1. NiGeS3 (No. 162): DFT-LDA magnetic moment 0.00 μB/atom
2. Sr4TiCoO8 (No. 65), at 12 GPa: r2SCAN meta-GGA magnetic moment 0.07 μB/atom
3. RaMn2Bi2 (I4/mmm): GGA-PBEsol (remark: not the ground state) magnetic moment 1.62 μB/atom
4. B20 CrGe (P213), at 6 GPa: r2SCAN meta-GGA magnetic moment 0.91 μB/atom
5. MoPt3 (No. 221), +0.75% biaxial strain in the (001) plane: GGA-PBEsol magnetic moment 0.43 μB/atom
6. FeCo2Pt5Ni2 (No. 10): DFT-LDA magnetic moment 0.96 μB/atom
7. layered LiCrO2, spins alternating (0001) planes: r2SCAN meta-GGA magnetic moment 0.00 μB/atom
8. BaMoF6 (No. 148), +3.38% shear strain between [11-20] and [0001]: MS-B86bl magnetic moment 0.25 μB/atom
9. Pu2Rh2In (P4/mbm): TM magnetic moment 1.96 μB/atom
10. HfZrVTe6 (No. 8), spins alternating (110) planes: r²SCAN+D3(BJ) magnetic moment 0.00 μB/atom
11. Co4NiPt4Cu (No. 8), at 4.5 GPa: GGA-PBEsol magnetic moment 0.91 μB/atom
12. Eu2PBr (No. 166), +1% uniaxial strain along [11-20]: r2SCAN meta-GGA magnetic moment 3.49 μB/atom
13. LiTi2C (No. 166): MS0 magnetic moment 0.18 μB/atom
14. Ca2RuIrO6 (No. 12): HSE06 hybrid DFT (remark: doubtful) magnetic moment 0.10 μB/atom
15. Fe2Co2Cu5Au3 (No. 8): GGA-PBEsol magnetic moment 0.74 μB/atom
16. Fe2Co2Pd3 (R3m), +0.8% biaxial strain in the (0001) plane: GGA-PBEsol magnetic moment 1.42 μB/atom
17. NbVS2Se2 (P-3m1), spins alternating (0001) planes: rVV10 magnetic moment 0.00 μB/atom
18. Cu2ZnVS4 (I-4), on the lattice of Cu2ZnSnS4: HSE06 hybrid DFT magnetic moment 0.12 μB/atom
19. WMn2Ni (No. 123): PBEsol+SOC magnetic moment 0.36 μB/atom
20. Pt4Ni4Ga (I4/mmm): r2SCAN meta-GGA magnetic moment 0.41 μB/atom
21. Ce2AgAuSi2 (No. 156), -1.5% uniaxial strain along [1-100]: GGA-PBEsol magnetic moment 0.32 μB/atom
22. RhCo2Pt2 (No. 12): GGA-PBEsol magnetic moment 0.96 μB/atom
23. BaCrMoO6 (No. 8), on the lattice of CaCrMoO6: GGA-PBEsol magnetic moment 0.22 μB/atom
24. Nb3VO6 (No. 182): GGA-PBEsol magnetic moment 0.20 μB/atom
25. Cs3RbRhO4 (No. 8), +5.4% shear strain between [010] and [100]: r2SCAN meta-GGA magnetic moment 0.33 μB/atom
26. TaTi2O6 (No. 149): GGA-PBEsol magnetic moment 0.08 μB/atom
27. alpha-Fe, -2.4% uniaxial strain along [111]: TPSS magnetic moment 2.22 μB/atom [experiment: unstrained Fe (Im-3m): saturation moment per atom = 2.22 μB (magnetization)]
28. Co7AuIn4 (No. 187): PBEsol+SOC magnetic moment 0.81 μB/atom
29. L10 NiFe (P4/mmm), +3.38% shear strain between [001] and [100]: DFT-LDA magnetic moment 1.51 μB/atom [experiment: unstrained Fe0.5Ni0.5 (alloy, Fm-3m): saturation moment per atom = 1.69 μB (experimental value quoted from Swartzendruber et al.)]
30. MnRuGe (No. 194), on the lattice of MnCoGe: HISS magnetic moment 1.22 μB/atom
31. Co3Pt (I4/mmm), -3% uniaxial strain along [001]: AM05 magnetic moment 1.41 μB/atom
32. Ti2Co3Ni2Al3 (No. 99): GGA-PBEsol (remark: doubtful: the run may have ended in a false, metastable or unconverged electronic or spin state) magnetic moment 0.00 μB/atom